{"compound": "Zn3Pb5S8", "space_group": "Pm", "method": "DFT (PBEsol)", "formation energy per atom [eV per atom]": -0.50}
{"compound": "Pb4N2HBr", "space_group": "R-3m", "method": "SevenNet-l3i5 (machine-learned potential)", "average volume per atom [Å³ per atom]": 21.2}
{"compound": "Y2AuAg3", "space_group": "P4mm", "method": "TM", "average volume per atom [Å³ per atom]": 20.6}
{"compound": "HgAt2", "space_group": "I-42d", "method": "r2SCAN meta-GGA", "average volume per atom [Å³ per atom]": 45.9}
{"compound": "MgGeP2", "space_group": "P-4m2", "method": "PET-OMat-S (machine-learned potential)", "average volume per atom [Å³ per atom]": 22.5}
{"compound": "USb2", "space_group": "P4/nmm", "system": "under uniaxial strain of +1.5% in the [110] direction", "method": "PET-OMat-S (machine-learned potential)", "average volume per atom [Å³ per atom]": 27.3, "expt.": "unstrained USb2 (P4/nmm): volume = 26.59 Å³/atom (diffraction)"}
{"compound": "Co4Cu3", "space_group": "I4/mmm", "method": "MACE-MPA-0 (machine-learned potential)", "remark": "without LO-TO splitting", "top zone-centre optical mode [1/cm]": 239}
{"compound": "CTe2", "space_group": "Pnma", "method": "r2SCAN+rVV10", "calculated smallest direct gap [eV]": 1.385}
{"compound": "Zr2S", "space_group": "P63/mmc", "method": "r2SCAN-L", "electronic DOS in a window of about ±0.2 eV centered on the Fermi energy [states/eV per atom]": 0.424}
{"compound": "Mg4TiSnO8", "space_group": "P-1", "system": "biaxial ε∥ = -1.5%, (001) plane", "method": "r2SCAN meta-GGA", "ΔE vs. the undeformed cell [meV atom⁻¹]": 5.109, "average in-plane stress (tensile positive) [GPa]": -4.294}
{"compound": "Fe5Co2Ni", "space_group": "Cmm2", "system": "under uniaxial strain of -2% in the [100] direction", "method": "DFT (PBEsol)", "electronic DOS in a window of about ±0.2 eV centered on the Fermi energy [states/eV per atom]": 1.144, "near-EF spin polarization [%]": -32.11, "largest on-site spin moment [Bohr magnetons]": 2.398, "ΔE vs. the undeformed cell [meV atom⁻¹]": 1.449, "applied uniaxial stress (σ > 0 for tension) [GPa]": -2.170}
{"compound": "Hf4Co2Cu", "space_group": "R-3m", "method": "MACE-MPA-0 (machine-learned potential)", "average volume per atom [Å³ per atom]": 17.7}
{"compound": "K2PdS2", "space_group": "Immm", "method": "DFT (PBEsol)", "formation energy per atom [eV per atom]": -0.94}
{"compound": "TiAl7", "space_group": "Fm-3m", "method": "HSEsol", "average volume per atom [Å³ per atom]": 15.8}
{"compound": "Mn3Pd2Ni", "space_group": "Imma", "method": "DFT (PBEsol)", "average volume per atom [Å³ per atom]": 13.6}
{"compound": "VMoSiC3", "space_group": "P3m1", "method": "DFT (PBEsol)", "formation energy per atom [eV per atom]": 0.21}
{"compound": "Au6BBi2", "space_group": "Fm-3m", "method": "DFT (PBEsol)", "bulk modulus B [GPa]": 130}
{"compound": "Fe6AlSi", "space_group": "P4/mmm", "method": "HSE06 hybrid DFT", "remark": "doubtful: it relaxed to a cell whose proportions differ from the given one's by over 8%", "average volume per atom [Å³ per atom]": 12.6}
{"compound": "ZrMn2", "space_group": "Fd-3m", "method": "DFT-LDA", "electronic DOS in a window of about ±0.2 eV centered on the Fermi energy [states/eV per atom]": 1.304, "near-EF spin polarization [%]": 34.04, "largest on-site spin moment [Bohr magnetons]": 0.679}
{"compound": "CuCNTe", "space_group": "P63mc", "method": "r2SCAN meta-GGA", "strong optical absorption onset E_onset at 10 μm⁻¹ [eV]": 3.035, "reflectivity R(λ = 589 nm) [%]": 19.74, "real part of the complex refractive index at 589 nm": 2.579, "extinction coefficient at 589 nm": 0.214, "real part of the complex refractive index at 193 nm": 1.935, "extinction coefficient at 193 nm": 1.028}
{"compound": "PtHg4Cu3", "space_group": "Pmmm", "method": "PET-OMAD-S (machine-learned potential)", "Hill-averaged shear modulus GH [GPa]": 23.34, "polycrystalline Young's modulus (Hill) [GPa]": 65.93, "ν (Hill average)": 0.412, "longitudinal wave velocity of the polycrystalline aggregate [km s⁻¹]": 3.198, "polycrystalline transverse sound velocity [km s⁻¹]": 1.236, "Debye temperature (elastic) [K]": 165.1}
{"compound": "Mn4Al", "space_group": "I4/m", "method": "PBEsol+DMFT", "maximum dynamically screened moment of a d shell in the paramagnetic state [Bohr magnetons]": 0.675, "maximum instantaneous local moment of a d shell [Bohr magnetons]": 2.096, "ratio of the quasiparticle effective mass to the band mass": 1.790}
{"compound": "YZr2Rh4Zn", "space_group": "R-3m", "system": "in the unit cell of ScZr2Rh4Zn", "method": "TM", "electronic DOS in a window of about ±0.2 eV centered on the Fermi energy [states/eV per atom]": 0.682}
{"compound": "ordered Ag2ZnSn0.5Si0.5O4", "space_group": "P1", "method": "GW (G₀W₀@r2SCAN)", "calculated band gap Eg [eV]": 1.53}
{"compound": "YVO3", "space_group": "Pm-3m", "method": "SevenNet-l3i5 (machine-learned potential)", "lowest zone-center optical phonon frequency (negative if imaginary) [1/cm]": -187.0}
{"compound": "C14H10N4S4", "space_group": "C2/m", "system": "under uniaxial strain of -3.6% in the [001] direction", "method": "r2SCAN+D3(BJ)", "unit-cell parameter a [Å]": 27.84, "cell parameter along the b axis [Å]": 3.247, "length of lattice vector c [Å]": 7.652, "calculated density [g/cm3]": 1.763, "average nearest-neighbor distance [Å]": 1.202, "minimum first-shell coordination distance d_min of H [Å]": 1.020}
{"compound": "Nb2GeAs3", "space_group": "P-4m2", "method": "PET-MAD-S 1.6 (machine-learned potential)", "average volume per atom [Å³ per atom]": 17.4}
{"compound": "GeSc4STe6", "space_group": "P-3m1", "method": "HSE06 hybrid DFT", "calculated smallest direct gap [eV]": 1.343}
{"compound": "Al5C3N", "space_group": "P63mc", "method": "r2SCAN meta-GGA", "formation energy per atom [eV per atom]": -0.54}
{"compound": "Ca6Y2O", "space_group": "Fm-3m", "method": "DFT (PBEsol)", "bulk modulus B [GPa]": 26}
{"compound": "MnAgCuAl", "space_group": "F-43m", "method": "DFT (PBEsol)", "unit-cell parameter a [Å]": 6.084, "calculated density [g/cm3]": 7.471, "average nearest-neighbor distance [Å]": 2.635, "minimum first-shell coordination distance d_min of Ag [Å]": 2.635, "distance from silver to the furthest atom in its first coordination sphere [Å]": 2.635}
{"compound": "Ta3Co4Ge4", "space_group": "Immm", "method": "PET-OMat-S (machine-learned potential)", "average volume per atom [Å³ per atom]": 14.0}